Simulation summary

We ran DFT (r2SCAN) on MgCaGe in No. 216 and found that its volume per atom is 25.7 Å3/atom.
When AlSrSiH in No. 156 is calculated with PET-OMAD-S (machine-learned potential), the volume per atom is 18.4 Å3/atom.
We ran DFT (LDA) on AlGaBaTe4 in No. 23 and found that its volume per atom is 33.0 Å3/atom.
When HfPbS3 in No. 221 is calculated with DFT-PBEsol, the volume per atom is 23.7 Å3/atom. When HfPbS3 (Pnma) is measured, the volume is 23.40 Å³/atom (diffraction).
We ran DFT-PBEsol on CuPt-ordered In2PAs and found that its volume per atom is 26.6 Å3/atom.
We ran RPBE on AuSrAs in No. 194 and found that its volume per atom is 26.5 Å3/atom.
We ran PET-OMAD-S (machine-learned potential) on TaSiC2 in P63mc (-0.75% uniaxial strain along [1-100]) and found that its volume per atom is 12.2 Å3/atom.
When Sn2ScKO6 in No. 38 (at 10 GPa) is calculated with MACE-MPA-0 (machine-learned potential), the volume per atom is 12.9 Å3/atom.